Computed values

[RPBE] orthorhombic RuGa₂ (space group Fddd, #70): formation energy = -0.37 eV/atom; vs experiment: formation enthalpy = -0.425 eV per atom (give or take 0.017, by direct synthesis calorimetry)
[vdW-DF-cx] monoclinic Sr₂CaWO₆ (space group P2₁/c, #14): volume = 13.8 Å³/atom; vs experiment: volume = 13.84 Å³/atom (293 K, diffraction)
[DFT-r2SCAN] D023 ZrAl₃ (space group I4/mmm, #139): cohesive energy E_coh = 4.64 eV/atom
[DFT-r2SCAN] orthorhombic Cs₃Cu₂I₅ (space group Pnma, #62): a = 10.295 Å, b lattice parameter = 11.753 Å, cell parameter along the c axis = 14.432 Å; vs experiment: a = 10.174, b = 11.653, c = 14.362 Å (diffraction, on the paper's own axes)
[DFT (LDA)] rock-salt LiCl (space group Fm-3m): TO(Γ) frequency = 228 cm⁻¹; vs experiment: zone-centre TO phonon = 191 cm⁻¹ (table mostly at 300 K)
[DFT-r2SCAN] TiNiSb (space group F-43m): spin contribution to the Ti magnetic moment = 0.00 μB
[MACE-MPA-0 (a learned potential that was trained on PBE), at its own relaxed structure and not DFT's] AlB2-type ErSi₂: volume = 18.8 Å³/atom
[revTPSS] B2 ZrRu (space group Pm-3m): formation energy = -0.64 eV/atom; vs experiment: formation enthalpy = -137 kJ/mol (calorimetry)
[revPBE] tetragonal ZrGeO₄ (space group I4₁/a, #88): elastic constant C33 = 248 GPa, elastic constant C44 = 58.0 GPa, elastic constant C66 = 89.9 GPa
[DD-r2SCANH with spin-orbit coupling] tetragonal CaWO₄, at the r2SCAN geometry: theoretical direct band gap = 6.98 eV
[G0W0@HSE06] zinc-blende InAs (space group F4̄3m, #216), r2SCAN+rVV10 optimized structure: theoretical E_gap = 0.51 eV; vs experiment: band gap = 0.36 eV (sphalerite, at Γ)
[BLYP] YAlO₃ perovskite: a = 5.436 Å, b lattice parameter = 7.497 Å, cell parameter along the c axis = 5.254 Å; vs experiment: a = 3.68 Å (perovskite, cubic or pseudocubic cell, on the paper's own axes)
[DFT-r2SCAN] monoclinic InBr₃ (space group C2/m, #12): formation energy = -1.02 eV/atom; vs experiment: formation enthalpy = -98.2 kcal/mol (298 K)
[DFT-HSE06] orthorhombic PbVO₂(SeO₃)F (space group Pbca, #61), at the r2SCAN geometry: theoretical E_gap = 4.05 eV; vs experiment: PbVO2(SeO3)F (orthorhombic): band gap = 2.69 eV
[QSGW] rock-salt SrTe (space group Fm3̄m, #225), r2SCAN+rVV10 optimized structure: theoretical E_gap = 3.68 eV; vs experiment: smallest direct gap = 3.6 eV (optical spectroscopy)
[DFT-PBE] trigonal Rb₃Sb₂Br₉ (space group P3̄m1, #164): a = 8.028 Å, cell parameter along the c axis = 9.840 Å; vs experiment: a = 7.939, c = 9.718 Å (diffraction)